DFT results

Within r²SCAN, orthorhombic PtNiGe2 (platinum nickel germanide) (#31) (under uniaxial strain of -3% in the [010] direction) is found to have a computed VBM–CBM gap of 0.00 eV. trigonal ordered MoSe1.5Te0.5 (#156) was studied in HSE06@PBE, where its computed minimum direct energy gap equals 1.438 eV. Experiment gives MoSe1.5Te0.5 (alloy, P63/mmc) an optical gap of 1.42 eV (1 layer, photoluminescence peak). Within SevenNet-0 (machine-learned potential), Zn2SnGeO6 (R3) (+2% uniaxial strain along [0001]) is found to have an atomic volume of 11.3 Å3/atom. half-Heusler AsCoTi (#216) (pressure: 5 GPa) was studied in HSE06, where its computed VBM–CBM gap equals 1.85 eV.